Simulation summary

formula; symmetry; theory; enthalpy of formation [eV per atom]; lab value
Ti6ON; No. 163; r²SCAN; -1.30; -
cubic perovskite barium zirconate; -; r²SCAN; -3.60; formation enthalpy = -1780 kJ/mol (298 K, Barin's thermochemical tables)
Mg2GaSbO6; No. 146; r²SCAN; -2.29; -
MgAlCrS4; No. 74; r²SCAN; -1.33; -